Simulation summary

When Y3Ni4Sn4 [Immm, No. 71] is calculated with DFT (r2SCAN), the crystallographic density D_x is 7.505 g/cm3, the average nearest-neighbor distance ⟨d_NN⟩ is 2.724 Å, the lattice parameter a is 4.345 Å, the unit-cell edge length b is 7.010 Å, the unit-cell edge length c is 14.19 Å and the average distance from the Sn site to its first coordination shell is 2.842 Å.

When BaSrScSbO6 [R3, No. 146] (on the lattice of BaSrScBiO6) is calculated with hybrid DFT (HSE06), the computed E_g^dir is 5.105 eV.

In experiments on CsCo2Se2 (I4/mmm), a = 3.914, c = 14.85 Å (single crystal, 10 K, single-crystal neutron diffraction on a triple-axis spectrometer). We ran DFT (PBEsol) on CsCo2Se2 [I4/mmm, No. 139] and found that its lattice parameter a is 3.839 Å, its unit-cell edge length c is 14.23 Å, its crystallographic density D_x is 6.471 g/cm3 and its average nearest-neighbor distance ⟨d_NN⟩ is 2.557 Å.

When Bi3O4I [P4/mmm] is calculated with vdW-DF3-opt2, the computed E_g is 1.2 eV.